DFT results

crystal, symmetry, case, functional, remark, result, experimental value
Ho3Fe2Rh2Ge4, Immm, -, PBE, -, mean atomic volume 18.3 Å3/atom, -
Ga3AlPSb3, No. 8, -, PET-MAD-S 1.6 (machine-learned potential), -, elastic-constant Debye temperature TD 284.2 K, -
TaRu3, No. 221, -, SCAN, doubtful: it includes the strain energy of another functional's geometry, heat of formation -0.20 eV atom⁻¹, -
arsenous chloride (AsCl3), -, 2D sheet, PBE, -, CBM effective mass 0.68 m0, -
WHfTe4, No. 187, lattice parameters set to WReTe4 values, LDA, -, D(E) averaged from about 0.2 eV below to about 0.2 eV above EF 0.327 states/eV per atom, -
AgGaTeSe, No. 6, -, r2SCAN, -, D(E) averaged from about 0.2 eV below to about 0.2 eV above EF 0.355 states/eV per atom, -
epsilon-gallium(II) selenide, -, -, PET-OMAD-S+D3(BJ) (machine-learned potential), -, VRH shear modulus G 23.24 GPa; isotropic Young's modulus in the Voigt–Reuss–Hill (VRH) scheme 58.19 GPa; energy per atom referenced to the R3m structure -0.09 meV/atom, -
A15 Nb3Ga, -, -, PBEsol, -, D(E) averaged from about 0.2 eV below to about 0.2 eV above EF 1.563 states/eV per atom, -
caesium hexafluorosilicate (Cs2SiF6), No. 225, +1% [111] uniaxial strain, PBEsol, without LO-TO splitting, highest optical phonon frequency at Γ 703 cm⁻¹, "unstrained Cs2SiF6 (Fm-3m): highest zone-centre phonon 723 cm⁻¹ (powder, infrared absorption in Nujol mull)"
InGaAl2P4, P3m1, P3m1 order with 30% unlike pairs, PBEsol, -, relative energy vs. the P3m1 ordering with 40% heteroatomic pairs 0.054 meV/atom, -
copper(II) telluride (CuTe), -, 2D sheet, r²SCAN+rVV10, -, calculated energy gap 0.00 eV, -
HfTaMoC3, No. 15, -, PBE, -, heat of formation -0.54 eV atom⁻¹, -
CsCl-type PdIn, -, -1.5% [001] uniaxial strain, r2SCAN, -, D(E) averaged from about 0.2 eV below to about 0.2 eV above EF 0.317 states/eV per atom; mean Fermi speed 11.45 10⁵ m/s; total energy per atom referenced to zero strain 0.565 meV/atom; longitudinal stress in uniaxial tension (+) or compression (−) -0.671 GPa, -
PdNi, No. 129, -, PET-OMat-S (machine-learned potential), -, heat of formation 0.01 eV atom⁻¹, -
MgZn2O3, No. 146, at 10 GPa, revTPSS, -, calculated energy gap 1.58 eV, "MgZn2O3 (alloy, P63mc): band gap 3.99 eV (film, optical transmission)"
ordered Cd0.5Zn0.5S, No. 46, "(100) in-plane biaxial strain of -4.5%, no out-of-plane cell relaxation", r2SCAN, -, hole effective mass (harmonic mean over directions) 0.442 m0; total energy per atom referenced to zero strain 49.99 meV/atom; mean biaxial stress (tension positive) -8.323 GPa, -
HfNiAl2, No. 139, at 4.5 GPa, RPBE, -, D(E) averaged from about 0.2 eV below to about 0.2 eV above EF 0.653 states/eV per atom, -
CoPt, Pm-3m, -, PBE, without LO-TO splitting, highest optical phonon frequency at Γ 196 cm⁻¹, -
ZnS2O5, No. 60, lattice parameters set to ZnSe2O5 values, PBEsol, -, calculated minimum direct energy gap 2.730 eV, -
Y3Sc4N7, No. 12, "(001) in-plane biaxial strain of -3.6%, no out-of-plane cell relaxation", PBE, -, mean distance to the closest neighbouring atom 2.236 angstrom; distance from yttrium to the closest atom in its first coordination shell 2.309 angstrom; maximum first-shell bond length around yttrium 2.396 angstrom, -
AlBAs2, No. 24, -3% [001] uniaxial strain, PBEsol, -, calculated minimum direct energy gap 0.475 eV, -
KCoO4, No. 88, lattice parameters set to KRuO4 values, AM05, -, net spin moment 0.33 μB/atom, -
pyrite-type iridium dioxide, -, -, PBEsol, -, mean atomic volume 9.6 Å3/atom, IrO2 (P42/mnm): volume 10.68 Å³/atom (diffraction)
W2Se3Te, Pmc21, -, PBE+D3(BJ), -, mean atomic volume 21.0 Å3/atom, -